Calculated properties

Compound	Symmetry	Case	experiment	Functional	Remark	Result
Al2NP	R3m	Pm order with 50% unlike pairs	-	PBEsol	-	volume 15 Å³/atom
Co2Mn3Si3	Cmcm	-	-	PBE	-	volume 11 Å³/atom
NaCl-type gallium mononitride	-	-	GaN (wurtzite, P63mc): band gap = 3.39 eV (298 K)	LDA	-	computed band gap 0.6 eV
PdBi2	I4/mmm	+2.4% biaxial strain in the (001) plane	-	LDA	-	density of states within about 0.2 eV of the Fermi level 0.392 states/eV per atom; mean Fermi velocity 8.620 10⁵ m/s; energy relative to the unstrained cell 9.367 meV/atom; mean in-plane stress, positive in tension 2.705 GPa
Ti6CN5	P-3m1	-	-	WC	-	density of states within about 0.4 eV of the Fermi level 0.371 states/eV per atom
MoNi	R-3m	-	-	PET-OMat-S (machine-learned potential)	-	volume 13 Å³/atom
Ti3ZrSi2Ge2	Pm	-1% biaxial strain in the (001) plane	-	r2SCAN	-	density of states within about 0.2 eV of the Fermi level 0.363 states/eV per atom; energy relative to the unstrained cell 2.744 meV/atom; mean in-plane stress, positive in tension -2.637 GPa
AlInGe	P6_3/mmc	-	-	PBEsol	-	volume 22 Å³/atom
cubic strontium titanium trioxide	Pm-3m	-	volume = 11.85 Å³/atom (diffraction)	PBE	-	volume 12 Å³/atom
As2Se3	-	sheet, -1.6% uniaxial strain along a shortest lattice vector	-	PBEsol	-	transverse strain in the plane 0.397 %
wurtzite indium monophosphide	P6_3mc	-	InP (F-43m): Poisson's ratio = 0.36, Knoop hardness = 4.51 GPa, longitudinal speed of sound = 4.99 km/s; InP (sphalerite, F-43m): Debye temperature = 424 K (200 K, calorimetric, from heat capacity at the stated temperature); InP (zincblende, F-43m): transverse speed of sound = 3.1 km/s (300 K)	GFN1-xTB (tight binding)	-	elastic constant C44 20.26 GPa; Poisson's ratio (Hill average) 0.335; Vickers hardness (empirical estimate) 3.785 GPa; longitudinal speed of sound in a polycrystal 4.724 km/s; transverse speed of sound in a polycrystal 2.352 km/s; elastic Debye temperature 262.8 K
orthorhombic TiLa2O5	-	+2% biaxial strain in the (010) plane, other dimensions held	-	r2SCAN	-	energy relative to the unstrained cell 8.943 meV/atom; mean in-plane stress, positive in tension 4.729 GPa
NiBr2	-	sheet	-	PET-OMat-S (machine-learned potential)	without LO-TO splitting	highest zone-center phonon frequency 203 cm-1
Pb2ZrTiO6	Pmm2	+1.5% biaxial strain in the (001) plane	-	PBEsol	-	volume 14 Å³/atom
WRuSi	P-62m	-	-	revPBE	doubtful: the average over energy may be far from the value at the Fermi level itself, and can even change the other way	density of states within about 0.2 eV of the Fermi level 0.945 states/eV per atom
Co6TiGe3Si3	P3m1	-2% biaxial strain in the (0001) plane	-	PBE	-	strain normal to the (0001) plane 1.126 %
SnCdO2	P4mm	-	-	LDA	-	volume 16 Å³/atom
cubic HfO2	Fm-3m	at 6 GPa	-	WC	-	hole mass (harmonic mean over directions) 0.717 m_e
AuCu4Al5	C2/m	-	-	PET-OMat-S (machine-learned potential)	-	volume 15 Å³/atom
Co3Tb2Si5	C2/c	-	-	PBE	-	formation energy -0.8 eV/atom
NiPtCo2	C2/m	-	-	PBEsol	-	volume 12 Å³/atom
GeSSe	P3m1	-	GeSSe (β): density = 3.6 g/cm³ (phase obtained by shock compression)	PBE+D3(BJ)	-	density 4.886 g/cm³; mean distance to the nearest neighbour 2.481 Å; lattice constant a 3.508 Å; lattice constant c 5.856 Å; mean distance from the Ge site to its 6 nearest neighbours 2.495 Å
Ni2CoAl	P3m1	at 2.5 GPa	-	LDA	-	density of states within about 0.2 eV of the Fermi level 1.210 states/eV per atom; mean Fermi velocity 2.109 10⁵ m/s; spin polarisation near the Fermi level -41.03 %; largest spin moment on one atom 1.089 μB
AlB2N2P	Cm	-0.5% uniaxial strain along [001]	-	PBE+D3(BJ)	-	mean transverse strain -0.013 %